First-principles data

* NbN (Fm-3m, No. 225): DFT (PBE) density of states within about 0.2 eV of the Fermi energy 0.457 states/eV per atom, Fermi velocity averaged over the Fermi surface 8.642 10⁵ m/s
* SrBiO2Br (Cmcm): PET-OMat-S+D3(BJ) (machine-learned potential) polycrystalline shear modulus in the Voigt-Reuss-Hill approximation 29.75 GPa, VRH Young's modulus 73.01 GPa, Poisson's ratio (Hill) 0.227, polycrystalline longitudinal sound velocity 3.611 km/s, polycrystalline transverse sound velocity 2.146 km/s, Debye temperature Θ_D from the average sound velocity 256.4 K
* ilmenite-type LiNbO3: HSE06@PBE calculated E_gap 5.86 eV; vs expt.: LiNbO3 (R3c): optical gap 3.81 eV (powder, direct allowed Tauc fit, UV-Visible Tauc plot)
* AlN (F-43m): GW (G0W0 from PBE) calculated minimum direct energy gap 5.576 eV; vs expt.: AlN (F-43m): smallest direct gap 5.93 eV (film, spectroscopic ellipsometry)
* BaCu3O4 (Cmmm, No. 65), biaxially strained by +1% in the (001) plane: DFT (PBE) density of states within about 0.2 eV of the Fermi energy 0.394 states/eV per atom, total energy per atom referenced to zero strain 3.129 meV atom⁻¹, ⟨σ_∥⟩ (tension positive) 3.146 GPa
* Ga2Al2SnO8 (C2/m, No. 12), uniaxial strain ∥ [001]: +2%: DFT (PBE) average electron effective mass 0.31 m_e
* MnFePt6 (P4/mmm): WC density of states within about 0.2 eV of the Fermi energy 0.841 states/eV per atom, spin polarization near the Fermi level 0.53 %, largest local magnetic moment (spin contribution) 3.643 Bohr magnetons
* RbCdBr3 (Pm-3m): DFT (PBEsol) (remark: doubtful) relative permittivity ε_r (electronic contribution, averaged over directions) 4.391, directionally averaged long-wavelength refractive index 2.095
* MoS2, 2D form, biaxial strain ε_∥ = +1.5%: HSE06 hybrid DFT calculated minimum direct energy gap 2.109 eV
* InGaS3 (R32, No. 155): DFT-LDA wavenumber of the lowest-lying optical phonon at the Brillouin zone centre (negative if imaginary) 65.07 cm-1
* HfZrCl8 (P2), +2.25% shear strain between [100] and [010]: SevenNet-0+D3(BJ) (machine-learned potential) total energy per atom referenced to zero strain 0.416 meV atom⁻¹, shear component of the stress tensor 0.221 GPa
* SnS2 (Fd-3m, No. 227), uniaxial [110] strain of +2%, laterally clamped: HSEsol calculated E_gap 1.91 eV; vs expt.: unstrained SnS2 (P-3m1): band gap 2.28 eV (single crystal, 300 K, indirect, XPS and IPES)
* BiTaO4 (Cmmm, No. 65), input structure: Cmmm, No. 65: DFT (PBEsol) lattice parameter a 7.198 Å, unit-cell parameter b 7.305 Å, lattice constant c 3.218 Å, volumetric mass density 8.910 g/cm3, mean nearest-neighbor separation 2.041 Å, minimum Bi–neighbor distance d_min 2.306 Å; vs expt.: BiTaO4 (phase not stated): density 9.149 g/cm³ (from XRD lattice parameters)
* cubic perovskite BaZrO3: SevenNet-l3i5 (machine-learned potential) E_f -3.23 eV atom⁻¹; vs expt.: formation enthalpy -1779.5 kJ/mol (298 K)
* AuAl (Cmmm, No. 65): r2SCAN meta-GGA density of states within about 0.2 eV of the Fermi energy 0.202 states/eV per atom, Fermi velocity averaged over the Fermi surface 13.67 10⁵ m/s
* Fe2Ni3 (P-3m1), -4.5% biaxial strain in the (0001) plane: PET-OMat-S (machine-learned potential) average volume per atom 10.1 Å³/atom
* Sr2HfRuO6 (I4/m, No. 87), lattice fixed to that of Sr2TiRuO6: DFT (PBEsol) mean nearest-neighbor separation 2.050 Å, mean bond length between the Hf site and its 6 nearest neighbours 2.004 Å
* SiC (P-6m2, No. 187), uniaxial strain ∥ [1-100]: -1%: HSE06 hybrid DFT calculated E_gap 2.58 eV; vs expt.: unstrained SiC (2H, P63mc): band gap 3.3 eV
* GaAlP2 (P3m1), +0.5% uniaxial strain along [0001]: GLLB-SC average electron effective mass 0.30 m_e
* Ag2CuSn (P3m1, No. 156), at 5 GPa: r2SCAN meta-GGA relative volume change -5.026 %
* HfZrO4 (Pc): DFT (PBEsol) (remark: without LO-TO splitting) highest-frequency Γ mode without LO–TO splitting 746 cm-1
* Ti2S3Te (R-3m, No. 166): DFT (PBE) average volume per atom 21.6 Å³/atom
* PbFCl-type SrFI: DFT (PBE) volumetric mass density 4.310 g/cm3, mean nearest-neighbor separation 2.832 Å, lattice parameter a 4.254 Å, mean bond length between the I site and its 13 nearest neighbours 3.847 Å; vs expt.: a = 4.253, c = 8.833 Å (PbFCl type)
* CoAgAlAs (Pm, No. 6): DFT (PBEsol) (remark: doubtful: it includes the strain energy of another functional's geometry) E_f -0.07 eV atom⁻¹
* PbAl2TiO6 (I-42m), at 20 GPa: GLLB-SC calculated minimum direct energy gap 1.617 eV
* vaesite (NiS2), biaxially strained by +2% in the (001) plane: DFT (PBEsol) average volume per atom 14.3 Å³/atom; vs expt.: unstrained NiS2 (Pa-3): volume 15.32 Å³/atom (295 K, diffraction)
* orthorhombic IrSi: DFT (PBE) density of states within about 0.4 eV of the Fermi energy 0.387 states/eV per atom
* NiRu2Co (P-6m2, No. 187), lattice fixed to that of MoRu2Co: DFT-LDA density of states within about 0.2 eV of the Fermi energy 1.252 states/eV per atom, Fermi velocity averaged over the Fermi surface 3.068 10⁵ m/s, spin polarization near the Fermi level 11.54 %, largest local magnetic moment (spin contribution) 1.061 Bohr magnetons
* La2O3 (P6/mmm, No. 191), biaxially strained by -2% in the (0001) plane: DFT (PBEsol) lattice parameter a 6.173 Å, lattice constant c 3.278 Å, volumetric mass density 5.000 g/cm3, mean nearest-neighbor separation 2.421 Å, minimum first-shell coordination distance d_min of O 2.421 Å, longest O bond length in the first coordination shell 2.421 Å; vs expt.: unstrained La2O3 (P-3m1): density 6.51 g/cm³ (approximate)
* hexagonal ReB2, uniaxial strain ∥ [1-100]: +2%: PET-OMat-S (machine-learned potential) total energy per atom referenced to zero strain 7.397 meV atom⁻¹, applied uniaxial stress (σ > 0 for tension) 13.03 GPa
* WO3 (P-421m, No. 113), biaxially strained by +2.4% in the (001) plane: DFT (PBE) (remark: doubtful) hole conductivity effective mass (directional harmonic mean) 1.772 m_e
* HfVO4 (Pc, No. 7), at 7.5 GPa: DFT (PBEsol) density of states within about 0.4 eV of the Fermi energy 0.342 states/eV per atom, spin polarization near the Fermi level 96.35 %, largest local magnetic moment (spin contribution) 0.979 Bohr magnetons